We ran RPBE on BiAu3 (100) [Pmmn] (9.3 Å thick layer) and found that its mean density of states in a window of roughly ±0.2 eV centred on EF is 0.360 states/eV per atom. We ran DFT (PBE) on manganese distannide (101) [I4/mcm] (8.2 Å thick layer) and found that its magnetic moment per atom is 0.8 Bohr magnetons per atom. We ran r2SCAN+rVV10 on a substitutional Sn impurity at the Bi site in BiNaH6 [R-3] (1 in every 4 substituted) and found that its mean density of states in a window of roughly ±0.4 eV centred on EF is 0.155 states/eV per atom. We ran LAK on R8 elemental silicon (10-11) [R-3] (hydrogen-terminated film, 19.8 Å thick) and found that its calculated electronic band gap is 0.5 eV. In experiments on bulk Si (diamond cubic, Fd-3m), the band gap is 1.12 eV (300 K, absorptance spectroscopy with Tauc analysis). We ran RPBE on a neutral N monovacancy (next to 1 Ge and 2 Si) in GeSi5N8 [I-4] (28-atom cell, μi = μi(pure element)) (remark: doubtful: it includes the strain energy of another functional's geometry) and found that its formation enthalpy is 3.4 eV. We ran DFT (LDA) on MoNbSe4 [Cm] (remark: doubtful: it includes the strain energy of another functional's geometry) and found that its ΔEf is -0.8 eV/atom. We ran PW91 on SnSiGe2 [P63mc] (+0.8% biaxial strain in the (0001) plane, indexed on the ordered cell) and found that its mean density of states in a window of roughly ±0.4 eV centred on EF is 0.067 states/eV per atom. When BaZrAl4Ge4 [P2/m] is calculated with MACE-MPA-0 (machine-learned potential), the atomic volume is 22 A^3/atom. We ran DFT (PBE) on a (100) thin film of nickel monogermanide (≈8-Å-thick layer) and found that its mean density of states in a window of roughly ±0.2 eV centred on EF is 0.563 states/eV per atom. When the (11-20) surface of InGaPSb [R3m] (4.3 Å film) is calculated with DFT (PBEsol), the IP is 5.2 eV. We ran RPBE on neutral antisite As on the Se sublattice (site 1 of 2) in a sheet of arsenic(III) selenide (30-atom supercell) and found that its IP is 4.8 eV. When neutral antisite Si on the Pt sublattice in PtSi4 [P4/nbm] (40-atom supercell) is calculated with DFT (PBEsol), the mean density of states in a window of roughly ±0.4 eV centred on EF is 0.360 states/eV per atom.